DFT results

| formula | symmetry | system | theory | remark | result | observed |
|---|---|---|---|---|---|---|
| Hf₂Pd | No. 139 | - | MACE-MPA-0 (machine-learned potential) | - | volume 19.5 Å³ per atom | volume 19.48 Å³/atom (diffraction) |
| Hg5Se2Te3 | R3m | (11-20) surface, 4.5 Å film | PBEsol | - | surface energy 0.13 J/m² | - |
| RuCoGeSi | - | (100)-cut slab, slab thickness of about 14 Å, surface indexed in the ordered cell | r²SCAN | doubtful | work function 4.36 eV | - |
| Ge₃Hf₃N₈ | No. 174 | - | PBE | - | computed widest gap near the Fermi level 1.499 eV; computed gap between filled and empty levels 1.499 eV | - |
| Ga4Te2SeS | - | sheet | PBEsol | doubtful | electron affinity 4.07 eV | - |
| HfTaNbC₃ | No. 107 | - | PBEsol | - | lowest optical phonon at the zone centre (negative if imaginary) 143.9 cm⁻¹ | - |
| (112̄0) Si₃C surface | No. 156 | slab thickness = 10.1 Å | LDA | doubtful: it includes the strain energy of another functional's geometry | surface energy 0.72 J/m² | - |
| Ga₂AlN₃ | No. 8 | P atom occupying a N lattice site (P_N) (site 3 of 6), on 1 of 18 sublattice sites | PBE | - | lattice constant a 11.88 Å; lattice constant b 3.224 Å; lattice constant c 7.670 Å; mean distance from the doped site to its 4 nearest neighbours 2.223 Å; change in volume per atom 3.762 % | - |
| Au3In | Pmmn | (100) surface, 9.4 Å film | LDA | - | mean distance to the nearest neighbour 2.883 Å; distance between the film's outermost nuclei 7.424 Å; shortest distance between two atoms 2.865 Å | - |
| YScN2 | P4/mmm | (110) surface, 7.0 Å film | HSE06 | - | electron affinity 2.55 eV | - |
| CaSi₂ | - | (112̄0)-cut slab, with a thickness of about 12 Å | PBE | - | density of states within about 0.2 eV of the Fermi level 0.208 states/eV per atom | - |
| TiSi₃C₄ | No. 160 | neutral interstitial Cu (Cuᵢ), 32-site supercell | SCAN | - | computed widest gap near the Fermi level 0.889 eV; computed gap between filled and empty levels 0.000 eV | - |
| In₂AlAs₂Sb | No. 44 | - | WC | doubtful: it includes the strain energy of another functional's geometry | formation energy -0.20 eV per atom | - |
| InGaSeTe | No. 156 | atomically thin sheet, number of layers: 1 | PBE+D3(BJ) | - | formation energy -0.32 eV per atom | - |
| Mg2Zn3O5 | Cm | Ag substituting for Zn (site 3 of 3), 1 in 9 | r²SCAN | - | lattice constant a 5.615 Å; lattice constant b 3.241 Å; lattice constant c 13.38 Å; mean distance from the doped site to its 4 nearest neighbours 2.211 Å; change in volume per atom 1.879 % | - |
| (110) Nb₂WCrN₂ surface | No. 99 | slab thickness = 4.3 Å | r²SCAN | doubtful | work function 3.85 eV | - |
| Hf₂ZrTiN₄Br₄ | No. 42 | - | PBE+D3(BJ) | - | density 5.915 g/cm³; mean distance to the nearest neighbour 2.271 Å; lattice constant a 7.037 Å; lattice constant b 8.119 Å; lattice constant c 17.13 Å; mean distance from Zr to its 4 nearest neighbours 2.160 Å | - |
| TiTaRu₄Al₂ | No. 166 | - | PBEsol | without LO-TO splitting | highest zone-center phonon frequency 324 cm⁻¹ | - |
| Li₃AgPd₂H₄ | No. 38 | - | PBE | doubtful: it relaxed to a cell whose proportions differ from the given one's by over 8% | density of states within about 0.4 eV of the Fermi level 0.105 states/eV per atom; shear modulus (Hill average) 25.22 GPa; Young's modulus (Hill average) 65.60 GPa; highest zone-centre vibration of the computed cell 1726 cm⁻¹; energy of mixing from Li2PdH2 and Ag2PdH2 in the I4/mmm structure -9.493 meV/atom; Poisson's ratio (Hill average) 0.300 | - |
| (001) RuSe₂ surface | No. 205 | slab thickness = 8.9 Å | r²SCAN | doubtful: it includes the strain energy of another functional's geometry | surface energy 1.07 J/m² | - |
| Al₅InSe₄S₂ | - | atomically thin sheet | PBE | - | energy of mixing from In3Se2S and Al3Se2S as such sheets 10.22 meV/atom | - |
| (010) Ag₂GeS₃ surface | No. 36 | slab thickness = 10.6 Å | PBE | - | ionization potential 5.63 eV | - |
| Pb3SiGe4 | P-43m | - | PET-MAD-S 1.6 (machine-learned potential) | - | formation energy 0.22 eV per atom | - |
| RhSi | P21/c | (010) surface, 6.9 Å film | PBEsol | - | density of states within about 0.2 eV of the Fermi level 0.323 states/eV per atom | - |
| (010) Ge₂N₂O surface | No. 36 | slab thickness = 11.6 Å | PBE | - | computed band gap 1.78 eV | - |
| V2AlC MAX phase | P63/mmc | - | PBEsol | - | lattice constant a 2.881 Å; lattice constant c 13.03 Å; density 4.996 g/cm³; mean distance to the nearest neighbour 2.178 Å; shortest distance between two atoms 1.999 Å | a = 2.918 Å (powder, X-ray diffraction), density 4.81 g/cm³ (polycrystal) |
| ZrGeO₄ | No. 125 | - | r²SCAN | - | lattice constant a 5.137 Å; lattice constant c 4.699 Å | - |
| Ge₂Sb₂Te₅ | No. 8 | - | LDA | - | computed gap between filled and empty levels 0.000 eV | - |
| InSb₃Se₃Te₃ | No. 8 | atomically thin sheet, 2 ML | PBE+D3(BJ) | - | computed band gap 0.35 eV | - |
| (100) YFe₂Si₂ surface | No. 139 | slab thickness = 7.8 Å | PBE | doubtful: it includes the strain energy of another functional's geometry | surface energy 2.37 J/m² | - |
| SnSi2GeO8 | Pmmm | - | PBE | - | formation energy -1.82 eV per atom | - |
| (110) ordered Sc₀.₅In₀.₅N surface | No. 123 | slab thickness = 6.8 Å | PBE | doubtful: it includes the strain energy of another functional's geometry | surface energy 0.81 J/m² | - |